Calculations on CuSe2 (space group Pa-3) with DFT (PBEsol) yield a lattice parameter along the a axis of 6.048 Å. Experimentally, CuSe2 (Pa-3) has a = 6.116 Å (krutaite).
With DFT (PBEsol), we obtain for an Y-on-K substitution in Laves phase KBi2 (1-in-8 replacement) a lattice parameter along the a axis of 9.366 Å, a mean dopant-site bond length (CN = 16) of 3.870 Å and an atomic volume change ΔΩ/Ω0 of -0.830 %.
Calculations on HfZr2N3 (space group P-3m1) with DFT (PBE) yield a lattice parameter along the a axis of 3.233 Å and a c of 7.941 Å.
With DFT (PBEsol), we obtain for a substitutional Si dopant in hexagonal-diamond Ge (space group P63/mmc) (1-in-36 replacement) a lattice parameter along the a axis of 4.002 Å, a c of 6.602 Å, a mean dopant-site bond length (CN = 4) of 2.420 Å and an atomic volume change ΔΩ/Ω0 of -0.391 %.
With DFT (PBEsol), we obtain for B substituting for N in Sr2N (space group R-3m) (14.3% B) a lattice parameter along the a axis of 3.863 Å, a c of 20.69 Å, a mean dopant-site bond length (CN = 6) of 2.761 Å and an atomic volume change ΔΩ/Ω0 of 3.413 %.
Calculations on LiIr (space group P-6m2) with DFT (PBEsol) yield a lattice parameter along the a axis of 2.638 Å and a c of 4.363 Å. Measurements on it find a = 2.65, c = 4.399 Å (hexagonal, isostructural to LiRh (P-6m2), powder XRD).
Calculations on a N-on-O substitution (site 2 of 6) in ordered Hf0.75Zr0.25O2 (space group Pmm2) (doped with 6.25% nitrogen) with DFT (PBEsol) yield a lattice parameter along the a axis of 3.572 Å, a lattice constant b of 7.238 Å, a c of 5.132 Å, a mean dopant-site bond length (CN = 2) of 2.079 Å and an atomic volume change ΔΩ/Ω0 of 0.646 %.
Calculations on a Pb-on-Cu substitution in CuAl (space group P-6m2) (1-in-18 replacement) with r2SCAN meta-GGA yield a lattice parameter along the a axis of 2.794 Å, a c of 4.115 Å, a mean dopant-site bond length (CN = 12) of 2.863 Å and an atomic volume change ΔΩ/Ω0 of 4.927 %.
Calculations on a W-on-Ta substitution in LiNbO3-type LiTaO3 (1-in-8 replacement) with DFT (PBE) yield a lattice parameter along the a axis of 5.195 Å, a c of 13.89 Å, a mean dopant-site bond length (CN = 6) of 1.964 Å and an atomic volume change ΔΩ/Ω0 of -0.187 %.
Calculations on Zn6STe5 (space group Cm) with DFT (PBE) yield a lattice parameter along the a axis of 15.89 Å, a lattice constant b of 4.283 Å and a c of 10.21 Å.
Calculations on a Zn-on-In substitution in ordered In0.5Ga0.5S0.5Se0.5 (space group R3m) (1-in-7 replacement) with PBE+D3(BJ) yield a lattice parameter along the a axis of 3.809 Å, a c of 23.43 Å, a mean dopant-site bond length (CN = 4) of 2.446 Å and an atomic volume change ΔΩ/Ω0 of -2.086 %.
Calculations on InAl2Sb3 (space group P3m1) with DFT (PBE) yield a lattice parameter along the a axis of 4.486 Å, a c of 11.00 Å, a density ρ of 4.628 g/cm³, an average nearest-neighbor distance of 2.714 Å and a shortest interatomic distance d_min of 2.681 Å.
With DFT (PBEsol), we obtain for a thin (110)-oriented layer of Cs2WCl6 (film thickness ~7 Å) a lattice parameter along the a axis of 7.158 Å, a lattice constant b of 10.12 Å, an average nearest-neighbor distance of 2.608 Å and an out-of-plane distance between the outermost atoms of 6.721 Å.
With DFT (PBEsol), we obtain for Zn2Sn3O8 (space group P63mc) a lattice parameter along the a axis of 6.268 Å and a c of 9.302 Å.
Calculations on ordered PtGe0.5Si0.5 (space group Pmma) with DFT (PBEsol) yield a lattice parameter along the a axis of 4.904 Å, a lattice constant b of 4.908 Å and a c of 5.001 Å.
Calculations on a Mg-on-Sn substitution (site 4 of 6) in ordered Si0.5Sn0.5 (space group P3m1) (1-in-18 replacement) with DFT (PBEsol) yield a lattice parameter along the a axis of 4.183 Å, a c of 21.22 Å, a mean dopant-site bond length (CN = 4) of 2.628 Å and an atomic volume change ΔΩ/Ω0 of -0.034 %.
Calculations on P substituting for C (site 3 of 4) in Ta5NbC6 (space group P2/m) (16.7% P) with DFT (PBEsol) yield a lattice parameter along the a axis of 5.609 Å, a lattice constant b of 3.186 Å, a c of 7.914 Å, a mean dopant-site bond length (CN = 6) of 2.454 Å and an atomic volume change ΔΩ/Ω0 of 7.464 %.
With DFT (PBE), we obtain for TiO2 (space group Pnma) a lattice parameter along the a axis of 5.979 Å, a lattice constant b of 3.770 Å, a c of 9.045 Å, a density ρ of 2.602 g/cm³, an average nearest-neighbor distance of 1.840 Å and a shortest interatomic distance d_min of 1.784 Å. Experimentally, TiO2 (tetragonal) has a density of 4.26 g/cm³ (colourless tetragonal form).
Calculations on As substituting for Ge (next to 4 Si) in SnSi3Ge4 (space group Amm2) (1 in 16) with DFT (PBEsol) yield a lattice parameter along the a axis of 4.028 Å, a lattice constant b of 8.095 Å, a c of 11.38 Å, a mean dopant-site bond length (CN = 4) of 2.517 Å and an atomic volume change ΔΩ/Ω0 of 0.640 %.
With DFT (PBEsol), we obtain for an Ag-on-Si substitution (site 1 of 3) in ordered Sn0.25Si0.75O2 (space group Pmmm) (1-in-9 replacement) a lattice parameter along the a axis of 2.858 Å, a lattice constant b of 6.232 Å, a c of 6.245 Å, a mean dopant-site bond length (CN = 6) of 2.009 Å and an atomic volume change ΔΩ/Ω0 of 3.595 %.
Calculations on PbSnS2 (space group Pmm2) with DFT-LDA yield a lattice parameter along the a axis of 4.077 Å, a lattice constant b of 5.779 Å, a c of 4.104 Å, a density ρ of 6.697 g/cm³, an average nearest-neighbor distance of 2.823 Å and an average distance between S and its 6 nearest neighbours of 2.893 Å. In the lab, PbSnS2 (teallite, Pnma) shows a density of 6.57 g/cm³ (calculated from X-ray cell).
With DFT (PBEsol), we obtain for a Cl-on-O substitution (next to 2 Nb and 1 Ru) in RuNbO4 (space group Cmmm) (1-in-16 replacement) a lattice parameter along the a axis of 6.391 Å, a lattice constant b of 6.749 Å, a c of 3.156 Å, a mean dopant-site bond length (CN = 3) of 2.428 Å and an atomic volume change ΔΩ/Ω0 of 2.798 %.
With r2SCAN meta-GGA, we obtain for CuAgBr2 (space group P-4m2) a lattice parameter along the a axis of 4.093 Å and a c of 6.245 Å.
Calculations on a two-dimensional structure of WMo2S6 with DFT (PBE) yield a lattice parameter along the a axis of 5.518 Å, an average nearest-neighbor distance of 2.414 Å, an out-of-plane distance between the outermost atoms of 3.130 Å and an average distance between Mo and its 6 nearest neighbours of 2.416 Å.